Calculated properties

- cubic LaScO₃: PBEsol volume 13 Å³/atom; vs observed: LaScO3 (Pnma): volume = 13.31 Å³/atom (diffraction)
- α-GaAsO4 in P3121: PBEsol mean electron effective mass 0.44 m_e
- hexagonal Ca₂Ge in P6₃/mmc, hexagonal, pressurized to 4 GPa: PBEsol density of states within about 0.2 eV of the Fermi level 0.084 states/eV per atom
- orthorhombic ordered Sn₀.₅Si₀.₅O₂ in Cmmm, orthorhombic, biaxially strained by +2.4% in the (010) plane: RPBE lowest optical phonon at the zone centre (negative if imaginary) 145.8 cm⁻¹
- rhombohedral ZnGeO₃ in R3̄, rhombohedral, in the ZnSnO₃ lattice: GLLB-SC theoretical band gap 2.4 eV
- VTa2NbN4 in P3m1: r2SCAN+rVV10 density of states within about 0.2 eV of the Fermi level 0.311 states/eV per atom
- hexagonal RuZrAs in P6̄2m, hexagonal: revTPSS density of states within about 0.2 eV of the Fermi level 0.634 states/eV per atom
- ordered GeS₀.₅Se₀.₅, free-standing 2D crystal, biaxial strain ε_∥ = -1%: WC ionization energy 4.2 eV